Crystal  Symmetry  Theory  Remark  Volume [Å³ per atom]  experiment
AlNbNi2  Fm-3m  HSEsol  -  12.8  -
AuCdCsS2  Cmme  rev-vdW-DF2  -  27.9  volume = 27.93 Å³/atom (diffraction)
K3SmGa3B12S12I  P6322  BEEF-vdW  -  21.6  volume = 21.05 Å³/atom (293 K, diffraction)
GaHfPd2  Fm-3m  PBE0  -  16.3  -
o-MnTbO3  -  DFT (PBEsol)  -  11.1  volume = 11.43 Å³/atom (diffraction)
Pb2RbBr5  I4/mcm  optB86b-vdW  -  31.9  volume = 32.05 Å³/atom (diffraction)
hexagonal TiB2  -  revPBE  -  8.7  volume = 8.55 Å³/atom (diffraction)
AlB2-type ZrB2  P6/mmm  PET-OMATPES (a learned potential that was trained on r2SCAN), at its own relaxed structure and not DFT's  -  10.3  volume = 10.18 Å³/atom (diffraction)
FeB-type LaSi  -  r2SCAN+D4  -  25.6  volume = 25.16 Å³/atom (diffraction)
C15 Al2Ca  -  OFR2  -  20.9  volume = 21.49 Å³/atom (diffraction)
La3Te4  I-43d  RPBE  -  33.6  volume = 31.79 Å³/atom (diffraction)
Al2CuO4  Fd-3m  vdW-DF-cx  -  9.5  volume = 9.40 Å³/atom (diffraction)
CdI2-type VCl2  P-3m1  optB88-vdW  -  20.9  -
Ag5IO6  R-3c  vdW-DF3-opt2  -  13.7  volume = 13.63 Å³/atom (diffraction)
ZrW2O8  P213  DFT (PBE)  -  18.2  volume = 17.44 Å³/atom (diffraction)
Cs2CO3  P21/c  B3LYP  it relaxed far from the starting structure  23.1  volume = 21.21 Å³/atom (diffraction)
kagome Sn2Fe3  -  vdW-DF3-opt2  -  15.8  -
Bi4Pb7Se13  C2/m  DFT-LDA  -  27.7  volume = 28.43 Å³/atom (100 K, diffraction)
IrGe  Pnma  HSE06 hybrid DFT  -  15.4  volume = 15.37 Å³/atom (diffraction)
Bi2Ge3O9  P63/m  r2SCAN+D3  -  14.8  volume = 14.86 Å³/atom (diffraction)
Ag2CrO4  Pnma  r2SCAN+rVV10  -  13.4  volume = 13.99 Å³/atom (diffraction)
AuSrSi3  I4mm  r2SCAN meta-GGA  -  19.4  -
PdAg2O2  Immm  RPBE  -  15.2  volume = 13.56 Å³/atom (diffraction)
USi2  I41/amd  r2SCAN0  -  19.2  volume = 18.14 Å³/atom (diffraction)
Li4GeS4  Pnma  HSE06+D3  -  17.3  volume = 18.59 Å³/atom (diffraction)
AuEuSb  P63/mmc  LAK  -  28.5  volume = 26.70 Å³/atom (diffraction)
Co3Lu  R-3m  r2SCAN+D3  -  13.8  -
dimorphite (As4S3)  Pnma  vdW-DF3-opt2  -  25.8  volume = 26.08 Å³/atom (diffraction)
wurtzite AgI  -  AM05  -  34.4  volume = 34.03 Å³/atom (diffraction)
monoclinic CaSi2O5  -  rVV10  -  10.4  volume = 10.00 Å³/atom (diffraction)
cubic PbCsCl3  Pm-3m  r2SCAN meta-GGA  -  36.6  volume = 35.22 Å³/atom (diffraction)
blue vitriol (CuSO4·5H2O)  -  LAK  -  8.5  volume = 8.54 Å³/atom (100 K, diffraction)